When InLiO2 in P4/mmm, No. 123 (pressure: 5 GPa) is calculated with DFT-LDA, the mean density of states in a window of roughly ±0.2 eV centred on EF is 0.081 states/eV per atom.
We ran DFT (PBE) on Pb2MnTaSi2 in C2/m, No. 12 and found that its mean density of states in a window of roughly ±0.2 eV centred on EF is 0.569 states/eV per atom, its spin polarization near the Fermi level is -27.24 % and its max. atomic spin moment ms is 3.622 Bohr magnetons.
We ran DFT (PBE) on rock salt ZrN in Fm-3m, No. 225 and found that its mean density of states in a window of roughly ±0.2 eV centred on EF is 0.335 states/eV per atom and its average Fermi velocity is 10.20 10⁵ m/s.
When BiAg2Li in Fm-3m, No. 225 is calculated with DFT (PBEsol) (remark: doubtful), the mean density of states in a window of roughly ±0.2 eV centred on EF is 0.175 states/eV per atom.
When RuTiBa2O6 in Fm-3m, No. 225 is calculated with DFT (PBE), the mean density of states in a window of roughly ±0.2 eV centred on EF is 0.243 states/eV per atom and the spin polarization near the Fermi level is -89.11 %.
We ran WC on VSiC2 in P63mc, No. 186 and found that its mean density of states in a window of roughly ±0.2 eV centred on EF is 0.538 states/eV per atom.
We ran r²SCAN+rVV10 on WVO4 in Cmmm (+1% biaxial strain in the (001) plane) and found that its mean density of states in a window of roughly ±0.2 eV centred on EF is 0.530 states/eV per atom.
When NiCo5Ti4 in P4/mmm, No. 123 is calculated with DFT (PBEsol), the mean density of states in a window of roughly ±0.2 eV centred on EF is 1.141 states/eV per atom, the spin polarization near the Fermi level is -15.00 % and the max. atomic spin moment ms is 0.407 Bohr magnetons.
We ran PBE+D3(BJ) on PtZrSe4 in P-3m1, No. 164 (under biaxial strain of +1.6% in the (0001) plane) and found that its mean density of states in a window of roughly ±0.2 eV centred on EF is 0.177 states/eV per atom, its elastic strain energy is 5.345 meV per atom and its mean biaxial stress (tension positive) is 2.401 GPa.
We ran r2SCAN meta-GGA on MoNiAl2 in Fm-3m and found that its mean density of states in a window of roughly ±0.2 eV centred on EF is 0.768 states/eV per atom and its average Fermi velocity is 4.345 10⁵ m/s.
We ran DFT (PBE) on Cd2ZnTe3 in P-3m1 (on the lattice of Pb2ZnTe3) and found that its mean density of states in a window of roughly ±0.2 eV centred on EF is 0.523 states/eV per atom.
When Ti4NbN5 in R-3m (+3% uniaxial strain along [0001]) is calculated with DFT-LDA, the mean density of states in a window of roughly ±0.2 eV centred on EF is 0.407 states/eV per atom, the elastic strain energy is 10.43 meV per atom and the σ_uniaxial (tensile > 0) is 12.12 GPa.
Experiment gives Sn (Fd-3m) a C11 of 69 GPa (semiconducting form), a C12 of 29.3 GPa (gray tin) and a C44 of 32 GPa (inelastic neutron scattering data). Experiment gives Sn (I41/amd) a Young's modulus of 45 GPa (293 K). Experiment gives Sn (tetragonal, I41/amd) a shear modulus of 18 GPa (298 K). We ran r²SCAN+rVV10 on α-Sn and found that its mean density of states in a window of roughly ±0.2 eV centred on EF is 0.028 states/eV per atom, its G_VRH is 24.96 GPa, its modulus of elasticity (Hill average) is 63.33 GPa, its c11 is 69.05 GPa, its c12 is 33.86 GPa and its c44 is 31.55 GPa.
We ran r2SCAN meta-GGA on SnPbO2S in I4mm, No. 107 and found that its mean density of states in a window of roughly ±0.2 eV centred on EF is 0.302 states/eV per atom.
When Sn3Ge3Si2 in P3m1, No. 156 (+1% (11-20) biaxial strain, out-of-plane dimension fixed) is calculated with DFT (PBEsol), the mean density of states in a window of roughly ±0.2 eV centred on EF is 0.077 states/eV per atom, the elastic strain energy is 2.149 meV per atom and the mean biaxial stress (tension positive) is 1.406 GPa.
We ran r2SCAN meta-GGA on RuSnBa2O6 in Fm-3m, No. 225 and found that its mean density of states in a window of roughly ±0.2 eV centred on EF is 0.472 states/eV per atom, its spin polarization near the Fermi level is -93.51 % and its max. atomic spin moment ms is 1.146 Bohr magnetons.
When ZrVWC2 in R3m (+1.2% biaxial strain in the (0001) plane) is calculated with vdW-DF-cx (remark: doubtful: the k-mesh, or the interpolation on it, may be too coarse), the mean density of states in a window of roughly ±0.2 eV centred on EF is 0.316 states/eV per atom.
We ran optB88-vdW on a two-dimensional crystal of TaCrSe4 (+1.6% uniaxial strain along the shortest lattice vector, other dimensions fixed) and found that its mean density of states in a window of roughly ±0.2 eV centred on EF is 0.355 states/eV per atom, its spin polarization near the Fermi level is 10.57 % and its max. atomic spin moment ms is 2.561 Bohr magnetons.
We ran AM05 on Mo6WTa in Pm, No. 6 (under biaxial strain of -1% in the (001) plane) and found that its mean density of states in a window of roughly ±0.2 eV centred on EF is 0.540 states/eV per atom.
When Re3B in Cmcm is calculated with LAK, the mean density of states in a window of roughly ±0.2 eV centred on EF is 0.517 states/eV per atom.
When CrB-type CaSi (pressure: 8 GPa) is calculated with r2SCAN meta-GGA, the mean density of states in a window of roughly ±0.2 eV centred on EF is 0.373 states/eV per atom.
When MoTaS3Se in P3m1, No. 156 (under biaxial strain of +3% in the (0001) plane) is calculated with rev-vdW-DF2, the mean density of states in a window of roughly ±0.2 eV centred on EF is 0.441 states/eV per atom, the elastic strain energy is 25.95 meV per atom and the mean biaxial stress (tension positive) is 6.733 GPa.
When Ni2SrAs2 in I4/mmm, No. 139 (+2.4% (001) biaxial strain, out-of-plane dimension fixed) is calculated with DFT (PBE), the mean density of states in a window of roughly ±0.2 eV centred on EF is 0.641 states/eV per atom, the elastic strain energy is 11.36 meV per atom and the mean biaxial stress (tension positive) is 4.013 GPa.
We ran DFT-LDA on TiAlHf2C4 in Pmmm, No. 47 (+1% strain along [100], no Poisson relaxation) and found that its mean density of states in a window of roughly ±0.2 eV centred on EF is 0.329 states/eV per atom, its elastic strain energy is 1.330 meV per atom and its σ_uniaxial (tensile > 0) is 4.249 GPa.
When CrTaTe4 in P2/m is calculated with rev-vdW-DF2, the mean density of states in a window of roughly ±0.2 eV centred on EF is 0.408 states/eV per atom, the spin polarization near the Fermi level is -5.87 % and the max. atomic spin moment ms is 2.668 Bohr magnetons.
We ran PBE+D3 on PbGeAs2 in R3m, No. 160 and found that its mean density of states in a window of roughly ±0.2 eV centred on EF is 0.164 states/eV per atom and its average Fermi velocity is 3.575 10⁵ m/s.
When Mn2SeTe in P-6m2, No. 187 (constrained to the Mn2STe lattice) is calculated with DFT (PBE) (remark: doubtful), the mean density of states in a window of roughly ±0.2 eV centred on EF is 0.172 states/eV per atom.
In experiments on MoBaO3 (Pm-3m), the shear modulus is 94 GPa (cubic perovskite). We ran DFT (PBE) on cubic perovskite MoBaO3 in Pm-3m, No. 221 and found that its mean density of states in a window of roughly ±0.2 eV centred on EF is 0.397 states/eV per atom, its G_VRH is 88.54 GPa, its modulus of elasticity (Hill average) is 227.8 GPa, its c11 is 300.1 GPa, its c12 is 116.9 GPa and its c44 is 86.56 GPa.
When W4Ta3 in R3, No. 146 (shear strain of +1.5% between the [1-100] and [11-20] directions) is calculated with r2SCAN meta-GGA, the mean density of states in a window of roughly ±0.2 eV centred on EF is 0.650 states/eV per atom.
When PbTa4C4Sn in P3m1, No. 156 is calculated with DFT (PBEsol), the mean density of states in a window of roughly ±0.2 eV centred on EF is 0.235 states/eV per atom.
When Al5Ti3 in Pmmm, No. 47 is calculated with DFT (PBEsol), the mean density of states in a window of roughly ±0.2 eV centred on EF is 0.588 states/eV per atom.
We ran DFT (PBEsol) on AlIn in Pm-3m, No. 221 (constrained to the InSn lattice) and found that its mean density of states in a window of roughly ±0.2 eV centred on EF is 0.506 states/eV per atom, its average Fermi velocity is 13.23 10⁵ m/s, its c11 is 16.58 GPa, its c12 is 19.01 GPa and its c44 is 4.17 GPa.